First-principles data

| crystal | symmetry | expt. | theory | result |
|---|---|---|---|---|
| β-Co | - | Co (cubic close-packed (fcc), nanocrystalline, Fm-3m): ordered moment 1.8 μB (film, 21.6 nm, for Co, 300 K, SQUID magnetometry) | LDA+SOC | electronic density of states near the Fermi level (within about 0.2 eV) 1.172 states/eV per atom; average electron speed at the Fermi level 3.584 10⁵ m/s; largest local magnetic moment (spin contribution) 1.628 Bohr magnetons |
| RbCuTiN₂ | P4̄m2 | - | DFT (PBE) | CBM effective mass 0.43 m0 |